DFT results

According to DFT-r2SCAN, BaCaZnBi$_{2}$ (No. 36) (biaxially strained by +1% in the (001) plane) (remark: without LO-TO splitting) has a highest phonon wavenumber at q = 0 (without LO–TO splitting) of 214 cm^-1.
At the DD-PBE0 level, CaAgSeCl (No. 166) shows a calculated E$_{g}$^dir of 3.049 eV.
At the DFT (LDA) level, WV$_{2}$N (No. 12) (remark: doubtful: it includes the strain energy of another functional's geometry) shows an E$_{f}$ of -0.76 eV per atom.
According to DFT-HSE06, GaAlNP (No. 31) has an E$_{f}$ of -0.50 eV per atom.
At the DFT-PBEsol level, MnNiIrPt (No. 47) (cell parameters taken from VNiIrPt) shows a near-Fermi-level density of states (DOS, window half-width ≈ 0.2 eV) of 1.052 states/eV per atom, a mean Fermi velocity ⟨v$_{F}$⟩ of 3.084 10⁵ m/s, a spin polarisation near the Fermi level of 39.37 % and a largest local magnetic moment (spin contribution) of 3.057 μ_B.
At the DFT (LDA) level, ScCu$_{2}$GaO$_{4}$ (No. 164) (external pressure of 12 GPa) shows a calculated bandgap energy of 1.36 eV.
At the rev-vdW-DF2 level, In$_{2}$Al$_{2}$PSb$_{3}$ (No. 156) shows an E$_{f}$ of -0.13 eV per atom.
According to DFT (LDA), hexagonal divanadium nitride (remark: doubtful: it includes the strain energy of another functional's geometry) has an E$_{f}$ of -1.43 eV per atom. When it is measured, the formation enthalpy is -264.5 kJ/mol, or -0.9138 eV/atom (298 K).
At the DFT-r2SCAN level, Sc$_{2}$RuIn (No. 123) (external pressure of 1.5 GPa) shows a unit-cell parameter a of 3.287 Å, a unit-cell edge length c of 7.060 Å, a ρ of 6.659 g/cm3 and a nearest-neighbor distance averaged over all atoms of 2.846 Å. Measurements on Sc2RuIn (P4/mmm) at ambient pressure find a = 3.303, c = 7.052 Å (293 K, diffraction).
According to DFT-r2SCAN, In6NP2As3 (P3m1) has a unit-cell parameter a of 4.148 Å, a unit-cell edge length c of 20.38 Å, a ρ of 5.413 g/cm3 and a nearest-neighbor distance averaged over all atoms of 2.490 Å.
At the DFT-r2SCAN level, LaYCu$_{2}$ (No. 38) shows a room-temperature resistivity of 69.3 μΩ·cm.
According to HSE12, Al3P2As (C2/m) has a calculated bandgap energy of 1.26 eV.